Calculated properties

orthorhombic NaPaOS2 in Cmcm by r2SCAN => average volume per atom 20 Å³/atom
orthorhombic SrYFe2O6 in Pmn21 by r²SCAN+U => average volume per atom 11 Å³/atom
Zn2NiPaO6 in C2/c by r²SCAN+U => average volume per atom 12 Å³/atom
triclinic C9H7N5 in P-1 by r²SCAN+rVV10 => average volume per atom 10 Å³/atom; vs experiment: volume = 10.68 Å³/atom (293 K, diffraction)
orthorhombic CaGaGe in Pnma by r2SCAN => average volume per atom 22 Å³/atom; vs experiment: CaGaGe (P63/mmc): volume = 22.31 Å³/atom (diffraction)
monoclinic C12H12Br4O2 in C2/c by r²SCAN+rVV10 => average volume per atom 12 Å³/atom
tetragonal ordered BaCu2Sn0.5Ge1.5 in P-4m2 by r2SCAN => average volume per atom 21 Å³/atom
K3CdPu2O9 in P-3m1 by r2SCAN => average volume per atom 15 Å³/atom
Au2AgGa in P4/mmm by r2SCAN => average volume per atom 17 Å³/atom
monoclinic LiCaCoF6 in C2/c by r²SCAN+U => average volume per atom 12 Å³/atom
monoclinic Sr3Ir2As4 in C2/m by r2SCAN => average volume per atom 24 Å³/atom
tetragonal Li2Rh2P in P4/mbm by r2SCAN => average volume per atom 15 Å³/atom
monoclinic Ac4RhO7 in C2/m by r2SCAN => average volume per atom 17 Å³/atom
Sr3Pa2MgP6 in C2/m by r²SCAN+rVV10 => average volume per atom 25 Å³/atom
tetragonal Nb4VIr5 in P4/mmm by r2SCAN => average volume per atom 15 Å³/atom
hexagonal NbVGaC in P-6m2 by r2SCAN => average volume per atom 13 Å³/atom